DFT results

Sc$_2$InGaO$_6$ in P$\bar{6}$m2
functional: TPSS
cell volume per atom: 12.2 Å³/atom

CsI in Fm-3m, +3% biaxial strain in the (001) plane
functional: GGA-PBEsol
electron effective mass m*: 0.35 m0
expt.: unstrained CsI (CsCl type, Pm-3m): electron mass 0.96 m_e (polaron mass)

NbTi$_3$O$_8$ in C2/m, (100) biaxial strain, ε = -2.4%
functional: GFN1-xTB (tight binding)
strain-induced change in total energy: 7.492 meV per atom
average in-plane normal stress (+ tensile, − compressive): -5.587 GPa

Ti$_3$Cr$_2$N$_5$ in C2/m, (010) biaxial strain, ε = +1.6%
functional: GGA-PBEsol
net magnetization: 0.41 μ_B/atom

wurtzite InAs in P63mc, -0.5% biaxial strain in the (0001) plane
functional: HSE06 hybrid DFT
calculated E$_{gap}$: 0.53 eV
expt.: InAs (wurtzite, P63mc): band gap 0.44 eV (nanostructure, 300 K, polarized photocurrent spectroscopy)

InSbSeTe$_2$, atomically thin sheet, at the lattice parameters of BiSbSeTe$_2$
functional: HSE06 hybrid DFT
calculated E$_{gap}$: 0.74 eV

RuCo$_4$Si$_{10}$ in Immm, +1.5% (001) biaxial strain, out-of-plane dimension fixed
functional: GGA-PBE
near-Fermi-level density of states (DOS, window half-width ≈ 0.4 eV): 0.446 states/eV per atom
strain-induced change in total energy: 7.062 meV per atom
average in-plane normal stress (+ tensile, − compressive): 5.369 GPa

GaAlPSb in R3m, (10$\bar{1}$0) biaxial strain, ε = +1.5%
functional: GGA-PBEsol
cell parameter a: 4.075 angstrom
c-axis lattice parameter: 20.43 angstrom
density: 4.180 g/cm^3
average nearest-neighbor distance ⟨d$_{NN}$⟩: 2.450 angstrom
shortest P–neighbor distance in the first coordination shell: 2.384 angstrom
longest P–neighbour distance in the first coordination sphere: 2.476 angstrom

NaCl-type SrO, at 5 GPa
functional: r2SCAN meta-GGA
remark: without LO-TO splitting
highest-frequency Γ mode without LO–TO splitting: 246 cm^-1
expt.: SrO (Fm-3m) at ambient pressure: highest zone-centre phonon 227 cm⁻¹ (infrared dielectric response)

CoNiCu$_2$ in P4mm, (001) biaxial strain, ε = -3.6%
functional: DFT-LDA
relative change in the (001) interplanar spacing: 4.631 %

Cu3Au-type La$_3$In
functional: GGA-PBE
near-Fermi-level density of states (DOS, window half-width ≈ 0.2 eV): 1.470 states/eV per atom

NbW in P4/mmm, on the lattice of NbRu
functional: revPBE
near-Fermi-level density of states (DOS, window half-width ≈ 0.2 eV): 0.560 states/eV per atom
⟨v$_F$⟩: 8.704 10⁵ m/s

HfSi$_3$C$_2$Ge$_2$ in P3m1, at 15 GPa
functional: GGA-PBE
near-Fermi-level density of states (DOS, window half-width ≈ 0.2 eV): 0.252 states/eV per atom

hcp Co in P6$_3$/mmc, +2.4% (0001) biaxial strain, out-of-plane dimension fixed
functional: GGA-PBEsol
near-Fermi-level density of states (DOS, window half-width ≈ 0.2 eV): 0.880 states/eV per atom
spin polarisation of the electronic states near the Fermi level: -63.73 %
largest local spin magnetic moment μ$_{spin}$: 1.621 μ_B
average in-plane normal stress (+ tensile, − compressive): 12.38 GPa
expt.: unstrained Co (P63/mmc): ordered moment 1.72 μB (for Co, 0 K, neutron diffraction)

CaMg$_2$Al$_2$ in Cm, at the lattice parameters of BaMg$_2$Al$_2$
functional: GGA-PBEsol
near-Fermi-level density of states (DOS, window half-width ≈ 0.2 eV): 0.444 states/eV per atom

Al2O3 in R3m, -1.2% uniaxial strain along [0001]
functional: GGA-PBEsol
mean transverse strain ε$_{trans}$: 0.208 %

NaBiSeTe in P3m1
functional: GGA-PBEsol
cell volume per atom: 34.6 Å³/atom

LiBiTi2O6 in R3
functional: GGA-PBE
calculated minimum direct band gap: 2.839 eV

GeSi$_3$ in P2/m, -2.4% (100) biaxial strain, out-of-plane dimension fixed
functional: GGA-PBEsol
strain-induced change in total energy: 17.20 meV per atom
average in-plane normal stress (+ tensile, − compressive): -5.905 GPa

La$_2$FeAlO$_6$ in P4/mmm
functional: GGA-PBE
ΔE$_f$: -2.79 eV per atom

TaWSi$_2$ in R$\bar{3}$m
functional: MS2
near-Fermi-level density of states (DOS, window half-width ≈ 0.2 eV): 0.727 states/eV per atom
⟨v$_F$⟩: 4.619 10⁵ m/s

GaPO4 in I-4, +2.4% uniaxial strain along [110]
functional: DFT-LDA
electron effective mass m*: 1.09 m0

Mg2Co3Cu3C2 in P-4m2, at 2.5 GPa
functional: WC
near-Fermi-level density of states (DOS, window half-width ≈ 0.2 eV): 0.596 states/eV per atom

GeSi9 in Imm2
functional: PET-OMAD-S (machine-learned potential)
θ$_D$ from the mean sound velocity: 523.2 K

HfV3O8 in Immm
functional: GGA-PBE
cell volume per atom: 10.7 Å³/atom

KBiS2 in R-3m
functional: GGA-PBE
VRH shear modulus G: 22.83 GPa
Hill-averaged Young's modulus: 57.07 GPa
elastic stiffness constant C$_{11}$: 75.09 GPa
elastic stiffness constant C$_{12}$: 20.51 GPa
elastic stiffness constant C$_{13}$: 22.98 GPa

CoRhAl in P3m1
functional: GGA-PBEsol
near-Fermi-level density of states (DOS, window half-width ≈ 0.2 eV): 0.881 states/eV per atom
⟨v$_F$⟩: 2.944 10⁵ m/s
spin polarisation of the electronic states near the Fermi level: -35.57 %
largest local spin magnetic moment μ$_{spin}$: 0.990 μ_B

Si3Sn in P-4m2, -0.8% biaxial strain in the (001) plane
functional: GFN1-xTB (tight binding)
strain-induced change in total energy: 0.977 meV per atom
average in-plane normal stress (+ tensile, − compressive): -0.826 GPa

Cu$_3$PAs in Pmm2
functional: GGA-PBE
ΔE$_f$: 0.19 eV per atom

CaZn$_3$O$_4$ in C2/m
functional: DFT-LDA
electron effective mass m*: 0.24 m0

Mn$_5$SbO$_{12}$ in C2/m, +3.6% (001) biaxial strain, out-of-plane dimension fixed
functional: LDA+U
largest local spin magnetic moment μ$_{spin}$: 3.496 μ_B

TiTaO$_4$ in P$\bar{4}$2$_1$m, -2.25% (001) biaxial strain, out-of-plane dimension fixed
functional: MACE-MPA-0 (machine-learned potential)
strain-induced change in total energy: 16.82 meV per atom
average in-plane normal stress (+ tensile, − compressive): -11.19 GPa